Measurements on Fe0.333Co0.333Ni0.333 (alloy, Fm-3m) find a saturation moment per atom of 1.702 μB (5 K, SQUID magnetometry). FeCoNi in P3m1 was studied in RPBE, where its net magnetization equals 1.63 μB per atom.
An isolated sheet of InS (-1.5% uniaxial strain in its plane, at right angles to a shortest lattice vector) was studied in GGA-PBEsol, where its average nearest-neighbour interatomic distance equals 2.505 Å, its thickness between the outermost atoms equals 5.177 Å, its shortest In nearest-neighbour distance equals 2.505 Å, its maximum first-shell bond length around indium equals 2.769 Å and its in-plane lateral strain equals 0.478 %.
Within GGA-PBE, tetragonal Ta5Si3 (-1% biaxial strain in the (110) plane) is found to have a DOS within ~0.4 eV of EF of 0.360 states/eV per atom.
Cd2AsI in R-3m was studied in GGA-PBEsol, where its a equals 4.142 Å, its lattice parameter c equals 21.01 Å, its ρ equals 6.811 g/cm3, its average nearest-neighbour interatomic distance equals 2.864 Å, its shortest I nearest-neighbour distance equals 3.214 Å and its maximum first-shell bond length around iodine equals 3.214 Å.
Ga3In2Sb5 in R3m was studied in vdW-DF2, where its heat of formation equals -0.14 eV per atom.
TiNbCAs in R3m was studied in revPBE, where its DOS within ~0.2 eV of EF equals 0.369 states/eV per atom and its average band velocity magnitude at EF equals 2.978 10⁵ m/s.
Within GGA-PBEsol, W3Mn3Pt2 in P-6m2 (-1.5% biaxial strain in the (11-20) plane) is found to have an a of 5.429 Å, a lattice parameter c of 4.173 Å, a ρ of 16.99 g/cm3, an average nearest-neighbour interatomic distance of 2.569 Å, a shortest Mn nearest-neighbour distance of 2.511 Å and a maximum first-shell bond length around manganese of 3.011 Å.
Within PET-MAD-S 1.6 (machine-learned potential), In2GaP2Bi in P3m1 is found to have a volume of 27.6 Å^3/atom.
Within GGA-PBE, Pb3ZrTi2O9 in P4mm (+2% uniaxial strain along [110]) is found to have an a of 3.971 Å, a lattice parameter c of 13.52 Å, a ρ of 7.423 g/cm3, an average nearest-neighbour interatomic distance of 2.043 Å, a shortest O nearest-neighbour distance of 1.745 Å and a maximum first-shell bond length around oxygen of 2.078 Å.
WMo3Se8 in P-6m2 was studied in rVV10, where its GH equals 31.59 GPa, its Hill-averaged Young's modulus equals 78.31 GPa, its second-order elastic constant C11 equals 164.8 GPa, its second-order elastic constant C12 equals 40.39 GPa and its second-order elastic constant C13 equals 14.12 GPa.
Within LDA, BaCdPF in P4/nmm (+4.5% biaxial strain in the (001) plane, other dimensions held) is found to have a lowest ω_opt(Γ) (< 0 if imaginary) of 45.91 cm^-1.
NaLaNi4Si2 in P-6m2 was studied in PET-OMat-S (machine-learned potential), where its heat of formation equals -0.42 eV per atom.